Q: What does r2SCAN+D3(BJ) give for BiSeBr in P2₁/m, no. 11?
A: The calculated Eg (direct) is 1.832 eV.
Measurements on BiSeBr (Pnma) find a smallest direct gap of 1.54 eV (film, room-temperature photoluminescence peak).

Q: What does rVV10 give for CsZnSb in P6₃/mmc, no. 194?
A: The calculated Eg (direct) is 0.222 eV.

Task: estimate the TM result for MgGa₂SnN₄ in I-42m, no. 121.
Answer: calculated Eg (direct) 1.260 eV

Task: estimate the PBEsol result for HgZn4Se2Te3 in R3m.
Answer: calculated Eg (direct) 0.205 eV

Task: estimate the AK13 result for K₂CaH₃F in Immm, no. 71 ((001) in-plane biaxial strain of +0.5%).
Answer: calculated Eg (direct) 6.181 eV

Task: estimate the r2SCAN+D3(BJ)-ATM result for wurtzite GaAs in P63mc (+1.5% biaxial strain in the (11-20) plane).
Answer: calculated Eg (direct) 0.746 eV
In the lab, unstrained GaAs (F-43m) shows a band gap of 1.5 eV (0 K).

Q: What does PBEsol give for Ag₃TiF₇ in R3m, no. 160 (ε = +2% along [11-20], all other strain components zero)?
A: The calculated Eg (direct) is 1.445 eV.

Q: What does HSE06 give for ScAgSe₂ in P-42₁m, no. 113?
A: The calculated Eg (direct) is 1.431 eV.